cristobalite-type boron arsenate (space group I-4)
functional: DFT-PBEsol
remark: without LO-TO splitting
highest-frequency Γ mode without LO–TO splitting: 941 cm^-1

SmMn2Si2 (space group I4/mmm), -3% biaxial strain in the (001) plane
functional: MACE-MPA-0 (machine-learned potential)
remark: without LO-TO splitting
highest-frequency Γ mode without LO–TO splitting: 360 cm^-1

CdZnS2 (space group P3m1)
functional: PBEsol+D3
remark: without LO-TO splitting
highest-frequency Γ mode without LO–TO splitting: 340 cm^-1

SnC2O6 (space group C222)
functional: SevenNet-0 (machine-learned potential)
remark: without LO-TO splitting
highest-frequency Γ mode without LO–TO splitting: 1041 cm^-1

scandium chloride (space group R-3), +4.5% (0001) biaxial strain
functional: PET-OMat-S+D3(BJ) (machine-learned potential)
remark: without LO-TO splitting
highest-frequency Γ mode without LO–TO splitting: 325 cm^-1

molybdenum phosphide (space group P-6m2), +1% (10-10) biaxial strain
functional: DFT-PBE
remark: without LO-TO splitting
highest-frequency Γ mode without LO–TO splitting: 390 cm^-1
experimental value: unstrained MoP (P-6m2): highest zone-centre phonon = 409 cm⁻¹ (single crystal, Raman at room temperature)

Ge3Sn (space group P3m1)
functional: MACE-MPA-0 (machine-learned potential)
remark: without LO-TO splitting
highest-frequency Γ mode without LO–TO splitting: 240 cm^-1

antifluorite sodium sulphide, +1.6% (001) biaxial strain
functional: DFT-PBE
remark: without LO-TO splitting
highest-frequency Γ mode without LO–TO splitting: 189 cm^-1

CoAgAl2 (space group P4/mmm), -1.2% (001) biaxial strain
functional: PET-OMat-S (machine-learned potential)
remark: without LO-TO splitting
highest-frequency Γ mode without LO–TO splitting: 323 cm^-1

rock-salt scandium nitride, -1.5% (001) biaxial strain
functional: PET-MAD-S 1.6 (machine-learned potential)
remark: without LO-TO splitting
highest-frequency Γ mode without LO–TO splitting: 409 cm^-1
experimental value: ScN (Fm-3m): highest zone-centre phonon = 340.7 cm⁻¹ (film, spectroscopic ellipsometry)

LiMgN (space group Pnma)
functional: PBE+D3(BJ)
remark: doubtful; without LO-TO splitting
highest-frequency Γ mode without LO–TO splitting: 642 cm^-1

half-Heusler ZrPdSn
functional: MACE-MPA-0 (machine-learned potential)
remark: without LO-TO splitting
highest-frequency Γ mode without LO–TO splitting: 178 cm^-1